crystal & space group & case & theory & remark & result & observed \\
\hline
ZrGa$_{7}$ & Fm$\bar{3}$m, cubic & - & r²SCAN & - & theoretical density 6.839 g/cm^3; average nearest-neighbour interatomic distance 2.919 Å; a 8.255 Å; mean Ga-site bond distance (CN = 12) 2.919 Å & - \\
CsIrTe$_{2}$ & P6$_{3}$/mmc, hexagonal & - & HSE & - & K$_{0}$ 49 GPa & - \\
Au$_{2}$Ag$_{2}$SnSb & R3m, rhombohedral & - & rev-vdW-DF2 & - & mean atomic volume 22.8 Å3/atom & - \\
LaMnSbO$_{6}$ & P312, trigonal & (10$\bar{1}$0) biaxial strain, ε = -3% & B3PW91 & - & net spin moment 0.33 μB per atom & - \\
rhombohedral LaAlO3 & R-3c & - & r²SCAN & - & static dielectric constant 26.9 & static permittivity 24 (perovskite, 300 K, length-dependent impedance measurement) \\
Li$_{2}$GaBS$_{4}$ & I$\bar{4}$, tetragonal & - & GGA-PBEsol & without LO-TO splitting & ω$_{max}$(Γ) 642 1/cm & - \\
Na$_{2}$YBiTe$_{4}$ & P2/m, monoclinic & - & PET-MAD-S 1.6 (machine-learned potential) & - & G$_{H}$ 18.13 GPa; VRH Young's modulus 45.24 GPa; Γ-point frequency of the computational cell's topmost phonon branch 171.0 1/cm; Poisson's ratio (Hill) 0.248; speed of sound (longitudinal, polycrystalline) 3.143 km s⁻¹; transverse acoustic velocity v$_{T}$ in polycrystalline form 1.820 km s⁻¹ & - \\
ZrNiCuAl & F$\bar{4}$3m, cubic & - & r²SCAN & - & mean atomic volume 14.5 Å3/atom & - \\
scandium monoselenide (ScSe) & P$\bar{6}$m2, hexagonal & - & GGA-PBEsol & - & ρ$_{ph}$(300 K) in the ab plane 45.85 μΩ-cm; phonon resistivity ρ$_{ph}$ parallel to c at T = 300 K 64.35 μΩ-cm; electron-phonon coupling constant λ 0.556; electronic mean free path ℓ at 300 K 2.343 nm & - \\
ordered In$_{0.5}$Ga$_{0.5}$Se & Cc, monoclinic & - & r²SCAN & - & theoretical density 5.174 g/cm^3; average nearest-neighbour interatomic distance 2.533 Å; a 9.708 Å; unit cell dimension b 9.304 Å; unit-cell edge length c 6.459 Å; lattice parameter β (conventional cell) 131.1 ° & - \\
Ta2VC3 & P4/nmm & - & HSE & - & lowest zone-center optical phonon frequency (negative if imaginary) 86.08 1/cm & - \\
MoCu$_{4}$Al$_{3}$ & P4/mmm, tetragonal & lattice fixed to that of MoRu$_{4}$Al$_{3}$ & DFT-LDA & - & D(E) averaged from about 0.2 eV below to about 0.2 eV above E$_{F}$ 0.678 states/eV per atom; spin polarization P close to the Fermi level 7.45 %; maximum atom-resolved spin moment 0.175 Bohr magnetons & - \\